According to PET-OMAD-S+D3(BJ) (machine-learned potential), ZrMo2S8 in P-3m1 has a lowest zone-center optical phonon frequency (negative if imaginary) of 33.52 1/cm. According to HSE06+BSE, NaCuSe in Cmme (-2% biaxial strain in the (001) plane) has a 50th-percentile optical transition energy of 4.728 eV. At the r²SCAN level, Cd2Zn2SeTe3 in Pmm2 shows a formation enthalpy of -0.60 eV per atom. According to PBEsol, YCo2P2 in I4/mmm has a mean density of states in a window of roughly ±0.2 eV centred on E_F of 0.484 states/eV per atom, a spin polarization around the Fermi energy of 0.08 %, a largest local magnetic moment (spin contribution) of 0.578 μ_B, a magnetocrystalline anisotropy K per atom (K > 0 for an easy axis) of 0.063 meV per atom, a magnetocrystalline anisotropy constant K (K > 0 for an easy axis) of 0.751 MJ/m³ and an orbital magnetic moment of the most magnetic element of 0.030 μ_B. At the PBEsol level, CoNi2Pd3 in R32 shows a mean density of states in a window of roughly ±0.2 eV centred on E_F of 1.407 states/eV per atom, a spin polarization around the Fermi energy of -78.25 % and a largest local magnetic moment (spin contribution) of 2.060 μ_B. As measured, unstrained P (black phosphorus, Cmce) has a band gap of 0.3 eV (direct). According to PBE0, P in R-3m (+2.4% uniaxial strain along [0001], other dimensions held) has a calculated minimum direct band gap of 4.874 eV. According to PBEsol, Zn2CdHg2Se2Te3 in P1 (P1 order with 54% unlike pairs) has a mass density of 6.724 g/cm³, a mean nearest-neighbor separation of 2.587 Å, a lattice parameter a of 7.532 Å, a lattice parameter b of 8.748 Å and a cell length c of 9.736 Å. At the HSE06 level, Hf3Zr2TiPd6 in Cmm2 shows a calculated band gap E_g of 0.00 eV. At the SG4 level, MgGa2SiAs4 in Aem2 shows a V/N of 22.9 Å³ per atom. According to SevenNet-l3i5+D3(BJ) (machine-learned potential), C20H10Br8O4 in P-1 (remark: doubtful: it relaxed to a cell whose proportions differ from the given one's by over 8%) has a polycrystalline shear modulus in the Voigt-Reuss-Hill approximation of 3.47 GPa, a Hill-averaged Young's modulus of 9.05 GPa and a ν (Hill average) of 0.303. At the PBEsol level, Lu2Cr2C3 in C2/m shows a calculated band gap E_g of 0.00 eV. At the r²SCAN level, Ca3Hg3As2Sb in P-62m (remark: doubtful: the cell is unstable against strain in DFT) shows a C11 of 52.66 GPa, a C12 of 69.68 GPa, a C13 of 27.84 GPa, a C33 of 88.63 GPa and a C44 of -0.03 GPa. According to M05, YGaN2 in P-3m1 has a threshold energy for strong absorption (10 per micrometer) of 2.960 eV, a reflectance (589 nm) of 24.12 %, a refractive index at 589 nm of 2.930, a k (589 nm) of 0.000, a refractive index at 193 nm of 2.708 and a k (193 nm) of 1.466. According to r²SCAN, 9R-BaGeO3 has a formation enthalpy of -2.41 eV per atom. As measured, unstrained TiSe2 (1T, normal state (1x1x1), P-3m1) has a band gap of 0.08 eV (300 K, ARPES). At the HSE06+D3(BJ) level, TiSe2 in R-3m (+2.4% biaxial strain in the (0001) plane, other dimensions held) (remark: doubtful) shows a calculated band gap E_g of 0.28 eV. At the r²SCAN level, ZrGeO4 in Cm (remark: doubtful: two programs disagree under PBEsol) shows a CBM effective mass of 0.61 m0. According to OFR2, C10H14MgN4O8 in P-1 (at 1 GPa) (remark: doubtful) has a CBM effective mass of 2.29 m0. At the PET-OMat-S+D3(BJ) (machine-learned potential) level, trippkeite CuAs2O4 (-0.75% biaxial strain in the (110) plane) shows an E(ε) − E(0) of 0.519 meV per atom and a half-trace of the in-plane stress tensor (compression negative) of -0.764 GPa. At the HSE06 level, CsFeF6 in R-3m (remark: doubtful: it includes the strain energy of another functional's geometry) shows a formation enthalpy of -2.12 eV per atom. At the PBEsol level, InMn4NiSe8 in F-43m shows a mass density of 5.980 g/cm³, a mean nearest-neighbor separation of 2.453 Å, a lattice parameter a of 10.44 Å and a mean distance d_avg of the 6 nearest atoms from the Mn site of 2.519 Å. At the HSEsol level, AuNi5 in C2/m (at 16 GPa) shows a calculated band gap E_g of 0.00 eV. At the MS-B86bl level, AgIn3 in Pmmn (remark: doubtful: it includes the strain energy of another functional's geometry) shows a formation enthalpy of 0.01 eV per atom. At the HSE06 level, Cu13Co2 in C2/m (remark: doubtful: it includes the strain energy of another functional's geometry) shows a formation enthalpy of 0.02 eV per atom. According to PBEsol, Ti3Ta3Si4 in Amm2 has a V/N of 15.1 Å³ per atom.